Within PET-OMat-S (machine-learned potential), tetragonal Nb5WMn4 [P4/mmm] is found to have a single-crystal elastic constant C44 of 59.92 GPa, a VRH Poisson's ratio of 0.334, an aggregate compressional wave velocity VP of 5.747 km/s, a polycrystalline shear wave velocity of 2.866 km/s and a Debye temperature (elastic) of 387.5 K. Within DFT-r2SCAN, CoCu3Al6 [P3m1] is found to have a single-crystal elastic constant C33 of 304.5 GPa, a single-crystal elastic constant C44 of 87.79 GPa, a VRH Poisson's ratio of 0.212, an aggregate compressional wave velocity VP of 7.172 km/s, a polycrystalline shear wave velocity of 4.335 km/s and a Debye temperature (elastic) of 589.4 K. Within rSCAN, rhombohedral LiCa2AgCl6 [R3] (ε_biax = -1% in the (0001) plane) is found to have a me* of 0.52 m_e. triclinic C22H24S2 [P-1] (2 GPa) was studied in HSE06+D3 (remark: doubtful), where its reciprocal of the direction-averaged inverse hole effective mass equals 2.177 m_e. rhombohedral HgAsP [R3m] was studied in SevenNet-0 (machine-learned potential) (remark: doubtful: it relaxed to a cell whose proportions differ from the given one's by over 8%), where its single-crystal elastic constant C11 equals 46.81 GPa, its single-crystal elastic constant C12 equals 25.94 GPa, its single-crystal elastic constant C13 equals 5.95 GPa, its single-crystal elastic constant C33 equals 11.51 GPa and its single-crystal elastic constant C44 equals -0.61 GPa. rhombohedral LaSn2BiO6 [R-3] (uniaxial strain ε = +1% along [11-20]) was studied in DFT-PBEsol, where its theoretical E_gap equals 1.09 eV. Within DFT-r2SCAN, cubic TaIr2 [Fd-3m] is found to have a bulk modulus B0 of 320 GPa. monoclinic HgMg2Zn2SeTe4 [Cm] was studied in PET-OMat-S+D3(BJ) (machine-learned potential), where its volume per atom equals 30.1 Å3/atom. Within DFT-HSE06, cubic La6C2InSb [Fm-3m] is found to have a theoretical E_gap of 0.00 eV. monoclinic Cd3Zn2Se3Te2 [Cm] (uniaxial [100] strain of -2.25%, laterally clamped) was studied in DFT-r2SCAN (remark: doubtful), where its reciprocal of the direction-averaged inverse hole effective mass equals 0.439 m_e. Within DFT-PBEsol, α-PbO2-type tin dioxide [Pbcn] (ε_biax = -4.5% in the (100) plane) (remark: doubtful: two programs disagree under PBEsol) is found to have an energy relative to the unstrained structure of 35.20 meV/atom. Within HSE06+D3, trigonal ScSiTe3 [P-31m] is found to have an a-axis length of 6.992 Å, a unit-cell edge length c of 7.299 Å, a mass density of 4.899 g/cm³ and an average nearest-neighbour interatomic distance of 2.551 Å. Within DFT-HSE06, trigonal Mg2PbS3 [P-3m1] is found to have a theoretical E_gap of 1.82 eV. CdHg2SSe2 [Imm2] was studied in DFT-HSE06, where its theoretical E_gap equals 0.48 eV. Sc2S2Te [Immm] (+1.5% biaxial strain in the (001) plane) was studied in DFT-r2SCAN, where its volume per atom equals 25.7 Å3/atom. tetragonal Mg3PtAg2 [P4/mmm] was studied in DFT-r2SCAN, where its ΔEf equals -0.45 eV/atom. Within DFT-r2SCAN, tetragonal Ir2RhCo4Ni [P4/mmm] is found to have a total magnetic moment per atom of 1.46 μ_B/atom. monoclinic Fe2Ir4Pt3 [C2/m] was studied in HISS (remark: not the ground state), where its density of states within about 0.2 eV of the Fermi energy equals 0.492 states/eV per atom, its degree of spin polarisation around EF equals -18.65 % and its maximum spin magnetic moment on a single atom equals 3.653 μ_B. Within DFT-PBEsol, trigonal Mg3Be3Se5Te [P3m1] is found to have a ΔEf of -0.86 eV/atom. Within DFT (LDA), triclinic Cu2ZnCdGa2S6 [P1] (under biaxial strain of +2.4% in the (001) plane, other dimensions fixed) is found to have a me* of 0.10 m_e. Within optB88-vdW, orthorhombic germanium monosulfide (under +1.8% shear between [100] and [010]) is found to have a reciprocal of the direction-averaged inverse hole effective mass of 1.107 m_e. In experiments on unstrained GeS (orthorhombic layered, Pnma), the hole mass is 2.44 m_e (along c, 77 K, ARPES). monoclinic Ti2NbSnS8 [P2/m] (cell parameters taken from Hf2NbSnS8) was studied in HSE06+D3(BJ), where its density of states within about 0.4 eV of the Fermi energy equals 0.246 states/eV per atom. monoclinic C7H8N4O [P21] was studied in HSE06+D3(BJ) (remark: doubtful: it relaxed to a cell whose proportions differ from the given one's by over 8%), where its me* equals 7.55 m_e. Within MACE-MPA-0 (machine-learned potential), monoclinic Li2ZnSiO4 (lithium zinc silicate) [C2/m] is found to have a volume per atom of 8.9 Å3/atom. rhombohedral Al2PbZrO6 [R3] (R3-ordered, unlike-pair fraction 100%) was studied in DFT-r2SCAN, where its a-axis length equals 5.270 Å, its unit-cell edge length c equals 13.44 Å, its mass density equals 6.909 g/cm³ and its average nearest-neighbour interatomic distance equals 1.975 Å. Within DFT (LDA), AlB2-type TiB2 [P6/mmm] (+2.25% shear strain between [1-100] and [11-20]) is found to have a density of states within about 0.2 eV of the Fermi energy of 0.125 states/eV per atom, an energy relative to the unstrained structure of 4.102 meV/atom and a shearing stress of 7.159 GPa. 1T-hafnium ditelluride (under +2.25% shear between [1-100] and [11-20]) was studied in LDA (VWN), where its density of states within about 0.2 eV of the Fermi energy equals 0.284 states/eV per atom and its mean magnitude of the group velocity on the Fermi surface equals 4.308 10⁵ m/s. Within DFT-PBEsol, beta-brass (CuZn) [Pm-3m] (+0.75% biaxial strain in the (111) plane) is found to have a volume per atom of 12.5 Å3/atom. When unstrained CuZn (Pm-3m) is measured, the volume is 12.77 Å³/atom (diffraction). hexagonal LaZnSi [P-6m2] was studied in DFT-HSE06, where its ΔEf equals -0.71 eV/atom. alpha-manganese sulfate was studied in MACE-MPA-0 (machine-learned potential), where its volume per atom equals 12.9 Å3/atom. Experimentally, MnSO4 (Cmcm) has a volume of 12.09 Å³/atom (diffraction). Within PET-OMat-S (machine-learned potential), tetragonal LuNiC2 [P4/nmm] is found to have a single-crystal elastic constant C44 of 63.31 GPa, a VRH Poisson's ratio of 0.292, an aggregate compressional wave velocity VP of 5.424 km/s, a polycrystalline shear wave velocity of 2.937 km/s and a Debye temperature (elastic) of 438.6 K. Experimentally, LuNiC2 (monoclinic CDW superstructure, Cm) has a Debye temperature of 500 K (single crystal, calorimetric, low temperature specific heat). hexagonal Y6PdIn2 [P-62m] (under +2.4% shear between [1-100] and [11-20]) was studied in DFT-PBEsol, where its density of states within about 0.2 eV of the Fermi energy equals 1.479 states/eV per atom, its energy relative to the unstrained structure equals 1.176 meV/atom and its shearing stress equals 0.588 GPa.